compound; symmetry; expt.; method; average volume per atom [Å³/atom]
BaCaPCl; No. 160; -; r²SCAN; 30.4
Co2AlGe2; No. 10; -; r²SCAN+rVV10; 13.1
Sr2Re2O9; P4/nmm; -; PBEsol; 14.9
Pr2BC2; No. 12; -; r²SCAN; 16.6
Fe3Ge; Fm-3m; Fe3Ge (P63/mmc): volume 12.21 Å³/atom (diffraction); r²SCAN; 11.9
MgB2; No. 65; MgB2 (P6/mmm): volume 9.68 Å³/atom (diffraction); r²SCAN; 10.1
Mg2NiZn; Fm-3m; -; r²SCAN; 15.2
Cr3TiN4; No. 187; -; r²SCAN; 8.4